Calculated properties

Y2ZnIn [P4/mmm], +2.4% uniaxial strain along [001] by HISS => average DOS within approximately ±0.2 eV of the Fermi level 0.520 states/eV per atom, Fermi velocity averaged over the Fermi surface 4.931 10⁵ m/s, strain-induced change in total energy 3.161 meV per atom, uniaxial tensile stress (negative in compression) 1.612 GPa
CaMg2AsP [P3m1], 3 + 3 superlattice by PBEsol => volume per atom 22.0 Å³ per atom
PtCu2Zn3 [P4/mmm, no. 123] by PET-MAD-S 1.6 (machine-learned potential) => ΔHf -0.28 eV atom⁻¹
ScSbTi4O11 [Cm, no. 8] by optPBE-vdW (remark: doubtful) => effective mass of electrons 1.52 m0
AuInTe4 [C2/m, no. 12], -3% (001) biaxial strain by r2SCAN (remark: without LO-TO splitting) => top zone-centre optical mode 171 cm⁻¹
Ti2PdN [R3m] by OFR2 => average DOS within approximately ±0.2 eV of the Fermi level 0.797 states/eV per atom, Fermi velocity averaged over the Fermi surface 2.338 10⁵ m/s
Sr4MnCuO6 [C2/m, no. 12] by PBEsol => bulk elastic modulus 95 GPa
Ta2PdAu3 [P4mm] by r2SCAN+SOC => average DOS within approximately ±0.2 eV of the Fermi level 0.573 states/eV per atom
WMo2 [P4/nmm] by HISS => calculated band gap 0.00 eV
InGaSSe2 [Cc, no. 9], -1.5% (010) biaxial strain by r2SCAN => volume per atom 25.9 Å³ per atom
KGaO2 [P63/mmc, no. 194] by r2SCAN (remark: without LO-TO splitting) => top zone-centre optical mode 604 cm⁻¹
Ca3AlN3 [P4/mmm, no. 123], under uniaxial strain of -1% in the [001] direction by LDA => average DOS within approximately ±0.2 eV of the Fermi level 0.267 states/eV per atom
Sr2TaNO3 [Cmcm, no. 63], -3.6% (010) biaxial strain by HSE06 => calculated minimum direct energy gap 1.741 eV
NaY2AgSe4 [P2/m], at 1 GPa by r2SCAN => volume per atom 24.3 Å³ per atom
Ca2Ga4Se3S5 [Pm, no. 6] by r2SCAN => maximum zone-centre vibrational frequency of the computational cell 392.0 cm⁻¹, excess enthalpy over a mechanical mixture of Cccm CaGa2S4 and Cccm CaGa2Se4 6.234 meV per atom
W2N [P63/mmc, no. 194] by r2SCAN => lowest zone-center optical phonon frequency (negative if imaginary) 37.78 cm⁻¹
Sr2Ag2NiO2Se2 [I4/mmm, no. 139] by PBEsol => unit-cell edge length a 3.957 Å, lattice parameter c 19.96 Å, mass density 6.797 g/cc, average nearest-neighbor distance 2.450 Å [observed: a = 4.094 Å (powder)]
BeZn4S5 [I-4m2, no. 119], under biaxial strain of +2.4% in the (001) plane, other dimensions fixed by PET-OMAD-S+D3(BJ) (machine-learned potential) => lowest zone-center optical phonon frequency (negative if imaginary) 72.37 cm⁻¹
BaLa2Ga3 [P4/mmm, no. 123], in the unit cell of CaLa2Ga3 by MACE-MPA-0 (machine-learned potential) (remark: without LO-TO splitting) => top zone-centre optical mode 146 cm⁻¹
BiNbO4 [Cmc21, no. 36] by DD-r2SCANH => calculated band gap 4.04 eV [observed: BiNbO4 (phase not stated): band gap = 2.6 eV]
NbPt2Al3 [P4/mmm, no. 123] by PET-OMAD-S (machine-learned potential) => bulk elastic modulus 171 GPa
Fe4Al3 [I4/mmm, no. 139] by PBEsol => average DOS within approximately ±0.2 eV of the Fermi level 0.681 states/eV per atom, spin polarization near the Fermi level -20.27 %, modulus of rigidity (Hill average) 68.91 GPa, isotropic Young's modulus in the Voigt–Reuss–Hill (VRH) scheme 176.3 GPa, stiffness matrix element C11 168.1 GPa, stiffness matrix element C12 95.87 GPa
Cu2GeSe3 [P31m, no. 157] by PET-MAD-S 1.6 (machine-learned potential) => volume per atom 21.8 Å³ per atom [observed: Cu2GeSe3 (Cc): volume = 21.48 Å³/atom (293 K, diffraction)]
HfSiC2 [P63mc, no. 186] by PET-OMAD-S (machine-learned potential) => stiffness matrix element C44 33.44 GPa, Poisson's ratio from the Hill-averaged bulk and shear moduli 0.349, speed of sound (longitudinal, polycrystalline) 5.763 km s⁻¹, transverse wave speed cT in a polycrystalline solid 2.776 km s⁻¹, Debye temperature ΘD from the average sound velocity 394.6 K